DFT results

- zinc-blende indium(III) phosphide: DFT (PBEsol) (remark: without LO-TO splitting) maximum zone-center phonon frequency (no LO-TO splitting) 296 1/cm; vs experimental value: highest zone-centre phonon 302 cm⁻¹ (zinc blende, confocal micro-Raman)
- BaIn4 (I4/mmm): PET-OMat-S (machine-learned potential) formation energy -0.38 eV per atom
- rhombohedral CaSrNF (R3m): DFT (PBEsol) volume per atom 16.8 Å³ per atom
- wurtzite cadmium(II) oxide, biaxially strained by +2% in the (11-20) plane: DFT (PBE) (remark: without LO-TO splitting) maximum zone-center phonon frequency (no LO-TO splitting) 430 1/cm; vs experimental value: unstrained CdO (rocksalt, Fm-3m): highest zone-centre phonon 262 cm⁻¹ (infrared measurements)
- rhombohedral AlBN2 (R3m), biaxially strained by +1% in the (0001) plane: DFT (PBEsol) conduction-band effective mass 0.42 m0
- cubic caesium calcium bromide: DFT-LDA conduction-band effective mass 0.31 m0
- Mn2Fe3 (C2/m): MEAM (force field) volume per atom 12.0 Å³ per atom
- Ni2GeSi (P21/m), +1.2% uniaxial strain along [100]: DFT (PBEsol) (remark: doubtful) total energy per atom referenced to zero strain 1.030 meV per atom
- Sr3Hf2SnO9 (P4/mmm): hybrid DFT (HSE06) calculated direct band gap 5.053 eV
- orthorhombic indium(I) iodide (Cmcm): SCAN volume per atom 38.0 Å³ per atom; vs experimental value: volume 37.35 Å³/atom (diffraction)
- HfZrO4 (P-4m2), +2.4% biaxial strain in the (001) plane, other dimensions held: DFT (PBEsol) calculated energy band gap 3.77 eV
- B1 scandium arsenide: PET-OMAD-S (machine-learned potential) Voigt–Reuss–Hill shear modulus 51.30 GPa, Hill Young's modulus E_H 129.1 GPa, stiffness matrix element C11 205.3 GPa, stiffness matrix element C12 30.86 GPa, stiffness matrix element C44 35.41 GPa, Voigt-Reuss-Hill Poisson ratio ν_VRH 0.258
- hexagonal KCo2Zn9 (P6/mmm), pressurized to 9 GPa: DFT (r2SCAN) density 7.429 g/cc, ⟨d_NN⟩ 2.466 angstrom, d_min(K–first shell) 2.696 angstrom, largest K–ligand distance in the first coordination shell 4.224 angstrom, (V − V_0)/V_0 -19.86 %
- rutile germania (P4_2/mnm), pressurized to 12 GPa: rigid-ion Morse (force field) volume per atom 9.0 Å³ per atom; vs experimental value: GeO2 (P42/mnm) at ambient pressure: volume 9.22 Å³/atom (diffraction)
- InScO3 (R32): DFT (PBE) formation energy -2.49 eV per atom
- Ho6Tb2Fe5C12 (C2/m): DFT (PBE) formation energy -0.21 eV per atom
- GeScSbTe4, 2D sheet: DFT (r2SCAN) (remark: doubtful) E_vac − E_VBM 3.52 eV
- monoclinic ordered Ta0.6Nb0.4C (C2/m): WC formation energy -0.71 eV per atom
- manganese metagermanate ilmenite, uniaxial strain ε = -3.6% along [0001]: revTPSS maximum local spin moment 4.385 μ_B; vs experimental value: unstrained MnGeO3 (R-3): ordered moment 4.6 μB (for Mn, 4.2 K, time-of-flight neutron powder diffraction)
- cubic bismuth monosulfide (Fm-3m): PET-OMAD-S (machine-learned potential) volume per atom 25.1 Å³ per atom
- rhombohedral Co3NiGe4 (R3), biaxially strained by +1.6% in the (0001) plane: DFT (PBEsol) a-axis lattice constant 6.582 angstrom, cell parameter along the c axis 7.870 angstrom, density 8.876 g/cc, ⟨d_NN⟩ 2.376 angstrom, d_min(Co–first shell) 2.377 angstrom, largest Co–ligand distance in the first coordination shell 2.906 angstrom
- rhombohedral ZnPt2In3 (R3m): PET-OMat-S (machine-learned potential) volume per atom 21.6 Å³ per atom
- tetragonal ordered Ga0.5Al0.5Sb (P-4m2): optB88-vdW volume per atom 30.3 Å³ per atom
- VSnS4, 2D sheet, lattice fixed to that of VSnSe4: vdW-DF-cx electron work function 6.03 eV